ferroelectric orthorhombic HfO2 was studied in DFT (PBEsol), where its Debye characteristic temperature from elastic data equals 489.7 K. As measured, HfO2 (P21/c) has a Debye temperature of 484 K (polycrystal, from elastic constants, from sonic-resonance elastic moduli).
Pt3Cd4 in C2/m was studied in DFT (PBE), where its mean first-shell distance at the Pt site equals 2.810 Å.
ordered MgSe0.25Te0.75 in P3m1 (-0.5% isotropic strain within the (0001) plane) was studied in HSE06@PBE, where its computed bandgap energy equals 2.9 eV.
FeIrPd2 in Fm-3m was studied in BLYP, where its cell volume per atom equals 16 A^3/atom.
TaMoN2 in R-3m was studied in DFT (PBE), where its theoretical density equals 12.03 g/cc, its mean nearest-neighbour distance equals 2.183 Å, its lattice parameter a equals 3.148 Å, its cell parameter along the c axis equals 14.71 Å and its mean bond length between the Ta site and its 6 nearest neighbours equals 2.173 Å.
Within MACE-MPA-0 (machine-learned potential), ScIn2GaO6 in R3 is found to have a wavenumber of the lowest-lying optical phonon at the Brillouin zone centre (negative if imaginary) of 127.4 cm^-1.
Within DFT (PBEsol), high quartz (SiO2) (uniaxial strain ∥ [1-100]: +0.75%) is found to have a cell volume per atom of 14 A^3/atom. Measurements on unstrained SiO2 (P6222) find a volume of 13.23 Å³/atom (diffraction).
Within rev-vdW-DF2, GeSb2Se2Te2 in R3m (remark: doubtful: the k-points may have missed a band edge, or a crossing of bands) is found to have a computed direct band gap of 0.236 eV.
Co3Fe in Pm-3m was studied in DFT (PBE), where its density of electronic states g(E) within roughly 0.2 eV on either side of the Fermi level equals 1.037 states/eV per atom, its spin polarization P close to the Fermi level equals -65.70 %, its Hill shear modulus equals 84.91 GPa, its Young's modulus (Voigt–Reuss–Hill average) equals 223.3 GPa, its C11 equals 262.4 GPa and its C12 equals 170.4 GPa.
Within PET-OMAD-S (machine-learned potential), Ti3Sb in Pm-3n is found to have an E_form of -0.4 eV atom⁻¹.
Within GLLB-SC, HfZrTi2O8 in C222 (-1% isotropic strain within the (100) plane) (remark: doubtful) is found to have a hole conductivity effective mass (directional harmonic mean) of 3.139 m_0.
Within PW91, PbPtF6 in R-3m is found to have a computed direct band gap of 2.029 eV.
ordered ZnS0.2Te0.8 in R3m was studied in DFT (PBE), where its cell volume per atom equals 28 A^3/atom.
SnSi7C8 in Cm (+1% biaxial strain in the (001) plane) was studied in DFT (PBEsol), where its longest Sn–neighbour distance in the first coordination sphere equals 2.140 Å and its out-of-plane strain ε_⊥ for the (001) orientation equals -0.310 %.
Within GFN1-xTB (tight binding), PtS2 in P-3m1 is found to have a wavenumber of the lowest-lying optical phonon at the Brillouin zone centre (negative if imaginary) of -246.7 cm^-1.
Cu6SeS5 in Cm (-2.4% isotropic strain within the (010) plane) was studied in DFT (PBEsol) (remark: doubtful), where its avg. in-plane stress (+ = tension) equals -3.474 GPa.
CoPd3 in Pm-3m (lattice fixed to that of Pd3Ir) was studied in DFT (PBEsol) (remark: doubtful), where its density of electronic states g(E) within roughly 0.2 eV on either side of the Fermi level equals 1.659 states/eV per atom and its Fermi-surface average of v_F equals 2.181 10⁵ m/s.
In2GaSb2As in Imm2 was studied in DFT (PBE), where its Debye characteristic temperature from elastic data equals 217.1 K.
V2WC3 in P-62c was studied in DFT (PBE), where its density of electronic states g(E) within roughly 0.4 eV on either side of the Fermi level equals 0.768 states/eV per atom.
GeSi7C8 in P3m1 (-2.25% uniaxial strain along [0001]) was studied in DFT (r2SCAN), where its computed direct band gap equals 3.695 eV.
Within DFT (PBEsol), Ge2SiC in P-4m2 (+1% isotropic strain within the (100) plane) is found to have a density of electronic states g(E) within roughly 0.2 eV on either side of the Fermi level of 0.082 states/eV per atom, a strain energy of 2.300 meV/atom and an avg. in-plane stress (+ = tension) of 2.383 GPa.
Within DFT-LDA, an atomically thin sheet of Sn2SiGeSe8 (biaxially strained in plane by +4.8%) is found to have a valence band maximum below the vacuum level of 6.2 eV.
Within DFT-LDA, an atomically thin sheet of ZrS2 (uniaxial ε = -0.75% along the shortest lattice translation) (remark: without LO-TO splitting) is found to have a highest optical phonon frequency at Γ of 352 cm^-1.
Within DFT (PBEsol), Sc2AgGeN4 in P-6m2 (shear strain of +1.5% between the [0001] and [11-20] directions) is found to have a strain energy of 0.576 meV/atom and a tangential stress of 0.974 GPa.